Formula; Method; Unit-cell edge length a [Å]; Lattice parameter b [Å]; c-axis length [Å]; experimental value
monoclinic Pt3Si; r2SCAN; 7.686; 7.860; 5.388; a = 7.724, b = 7.767, c = 5.39 Å (on the paper's own axes)